Within r²SCAN, Mn2PdGa (I4/mmm) is found to have a B0 of 108 GPa.

Within r²SCAN+rVV10, Ba4Ag2PbBi2Te6 (R-3m) is found to have a B0 of 37 GPa.

ZnGe3Sb2 (Pmma) was studied in r²SCAN+rVV10, where its B0 equals 59 GPa.

Within r²SCAN, K3LiSiO4 (P21/c) is found to have a B0 of 40 GPa.

MgBe3SiP4 (P63mc) was studied in r²SCAN, where its B0 equals 96 GPa.

Mn2NiSi3 (P212121) was studied in r²SCAN, where its B0 equals 169 GPa.

LiSc2O3 (Cmmm) was studied in r²SCAN, where its B0 equals 175 GPa.

HfTa3Mn3Fe4Zn (P3m1) was studied in r²SCAN, where its B0 equals 145 GPa.

LiMn2O3 (P-1) was studied in r²SCAN+U, where its B0 equals 137 GPa.

CaSeO4 (I41/a) was studied in r²SCAN, where its B0 equals 88 GPa.

Mn7Se8 (C2/m) was studied in r²SCAN, where its B0 equals 55 GPa.

Within r²SCAN+U, Cr3Mo2O12 (Cm) is found to have a B0 of 127 GPa.

Within r²SCAN, FeIr2 (P-3m1) is found to have a B0 of 284 GPa.

Nb4VCo3N (R-3m) was studied in GGA-PBEsol, where its B0 equals 247 GPa.

Within r²SCAN+U+rVV10, delafossite CuInO2 is found to have a B0 of 142 GPa.

Within r²SCAN, Fe2AlB2 (P4/mbm) is found to have a B0 of 256 GPa. Experiment gives Fe2AlB2 (Cmmm) a bulk modulus of 162.4 GPa (298 K, mechanical resonance).

Cu3SnS8 (R-3) was studied in r²SCAN+rVV10, where its B0 equals 74 GPa.

Within r²SCAN, MgNi2Pd9Te2 (P4/mmm) is found to have a B0 of 137 GPa.

Within r²SCAN, tetragonal ZrOS (P4/nmm) is found to have a B0 of 179 GPa.

CuMnTeO6 (Pna21) was studied in r²SCAN+U, where its B0 equals 186 GPa.

α-Zn3(PO4)2 was studied in r²SCAN, where its B0 equals 38 GPa.

Within r²SCAN+U, GdFeO3-type YTiO3 is found to have a B0 of 188 GPa. As measured, it has a bulk modulus of 163 GPa (GdFeO3-type perovskite, isothermal, from high-pressure compression).

Ba2Ti5O9 (P4/mmm) was studied in GGA-PBEsol, where its B0 equals 185 GPa.

Within r²SCAN, Mn11Pd21 (P4/mmm) is found to have a B0 of 152 GPa.